Simulation summary

Compound; Symmetry; System; experimental value; Functional; Remark; Result
CdZnSeS; P3m1, #156; -; -; r²SCAN; -; isochoric specific heat at 298 K 0.325 J/(g K)
Zn2GeS4; I-42m; electrons; -; HSE06 + spin-orbit coupling; -; highest power factor over relaxation time (with a coefficient of at least 100 microvolt per K, 300 K) 5.4 ×10¹⁰ W/(m K² s)
hafnium pentatelluride; Cmcm, #63; T/K = 300; thermal conductivity 0.41 W/(m K) (single crystal, along b, 295 K, time-domain thermoreflectance); r2SCAN+rVV10; -; "lattice thermal conductivity (a) 4.1 W/(m K); lattice thermal conductivity (b) 0.70 W/(m K); lattice thermal conductivity (c) 1.9 W/(m K)"
BaP10; Cmc21, #36; T/K = 300; -; r²SCAN; -; "median free path (heat carriers) 14 nm; median speed (heat carriers) 2.2 km/s; median lifetime (heat carriers) 5.1 ps"
BeCdSi2As4; I-4, #82; -; -; r²SCAN; signs depend on the cell's orientation; "piezoelectric stress coefficient (e14) 0.07 C/m²; piezoelectric stress coefficient (e15) -0.01 C/m²; piezoelectric stress coefficient (e31) 0.03 C/m²; piezoelectric stress coefficient (e36) 0.14 C/m²"
HgBr2; P-3m1; electrons; -; r2SCAN + spin-orbit coupling; -; highest power factor over relaxation time (with a coefficient of at least 100 microvolt per K, 600 K) 5.7 ×10¹⁰ W/(m K² s)
chalcopyrite silver selenogallate; -; -; -; HSE06 + spin-orbit coupling; -; undoped carriers of each sign (900 K) 4.5e+15 per cm³
gadolinium orthovanadate; P4/nbm, #125; T/K = 300; -; r²SCAN; -; "frequency below which heat is carried in 100 nm grains (50%) 93 cm-1; frequency below which heat is carried in 100 nm grains (90%) 361 cm-1"
chalcopyrite Ga0.5Al0.5N; -; -; -; r²SCAN; -; "highest mode slope 5.0 cm-1/GPa; highest mode Gruneisen parameter 1.42; least Gruneisen parameter of modes from 50 cm-1 0.33; bulk modulus 204 GPa"
rock-salt calcium monotelluride; Fm-3m, #225; conduction-band electrons; -; r2SCAN + spin-orbit coupling; -; "Seebeck coefficient at 300 K (doping 1e+18 per cm³) -487 μV/K; Seebeck coefficient at 300 K (doping 1e+19 per cm³) -291 μV/K; Seebeck coefficient at 300 K (doping 1e+20 per cm³) -118 μV/K; Seebeck coefficient at 300 K (doping 1e+21 per cm³) -30 μV/K"
čejkaite (tetrasodium uranyl tricarbonate); Cc, #9; -; -; r²SCAN; -; "strongest infrared line 1576 cm-1; strongest infrared line's intensity 2156 km/mol; total infrared intensity 10048 km/mol; highest polar longitudinal frequency 1648 cm-1"
AgBi3S5; C2/m, #12; free holes; -; r2SCAN + spin-orbit coupling; The undoped crystal's own electrons and holes change the coefficient by 10 μV/K or more up to 10¹⁹ per cm³ at 600 K and up to 10²⁰ at 900 K, and the second set's often at heavier doping and lower temperature too. Those values, of which some even have their sign reversed, hang on the gap, and on giving electrons and holes the same relaxation time. r2SCAN usually makes a gap too narrow. HSE06 gives these bands a gap of 0.64 eV; "Seebeck coefficient at 900 K (doping 1e+18 per cm³) -55 μV/K; Seebeck coefficient at 900 K (doping 1e+19 per cm³) 40 μV/K; Seebeck coefficient at 900 K (doping 1e+20 per cm³) 279 μV/K; Seebeck coefficient at 900 K (doping 1e+21 per cm³) 132 μV/K"
AgBS2; I-42d, #122; T/K = 600; -; r²SCAN; -; "lattice thermal conductivity within one 100 nm grain (a) 1.4 W/(m K); lattice thermal conductivity within one 100 nm grain (b) 1.4 W/(m K); lattice thermal conductivity within one 100 nm grain (c) 1.3 W/(m K)"
BaGe2F6; C2/c, #15; T/K = 300; -; r²SCAN; -; "lattice thermal conductivity within one 100 nm grain (a) 0.70 W/(m K); lattice thermal conductivity within one 100 nm grain (b) 0.60 W/(m K); lattice thermal conductivity within one 100 nm grain (c) 0.66 W/(m K)"
CuGeSiP3; Cm; holes; -; r2SCAN + spin-orbit coupling; The undoped crystal's own electrons and holes change the coefficient by 10 μV/K or more up to 10²⁰ per cm³ at 300 K, up to 10²⁰ at 600 K and up to 10²⁰ at 900 K, and the second set's often at heavier doping and lower temperature too. Those values, of which some even have their sign reversed, hang on the overlap, and on giving electrons and holes the same relaxation time. r2SCAN can close a real gap. HSE06 gives these bands a gap of 0.37 eV; "Seebeck coefficient at 900 K (doping 1e+18 per cm³) -40 μV/K; Seebeck coefficient at 900 K (doping 1e+19 per cm³) -35 μV/K; Seebeck coefficient at 900 K (doping 1e+20 per cm³) 7 μV/K; Seebeck coefficient at 900 K (doping 1e+21 per cm³) 54 μV/K"
Ca3Te2Se; Immm, #71; -; -; r2SCAN + spin-orbit coupling; -; undoped Seebeck coefficient (900 K) -237 μV/K